DFT results

compound	space group	system	measured	method	result
Sr$_2$HfTiO$_6$	#87	+3.6% biaxial strain in the (001) plane	-	PET-OMat-S (machine-learned potential)	energy relative to the unstrained cell 28.75 meV/atom; mean in-plane stress, positive in tension 9.323 GPa
strontium hafnium oxide	#74	-1.5% biaxial strain in the (001) plane	SrHfO3 (Pnma): band gap = 6.1 eV (film, spectroscopic ellipsometry)	SCAN	calculated smallest direct gap 4.511 eV
dirubidium selenide	#194	at 0.5 GPa	Rb2Se (Fm-3m) at ambient pressure: volume = 42.97 Å³/atom (diffraction)	PET-OMAD-S (machine-learned potential)	volume 34 Å³/atom
NaH$_2$Sb$_3$O$_9$	#2	-	-	SevenNet-l3i5 (machine-learned potential)	shear modulus (Hill average) 16.54 GPa; Young's modulus (Hill average) 42.09 GPa; Poisson's ratio (Hill average) 0.273; longitudinal speed of sound in a polycrystal 3.513 km/s; transverse speed of sound in a polycrystal 1.964 km/s; elastic Debye temperature 271.4 K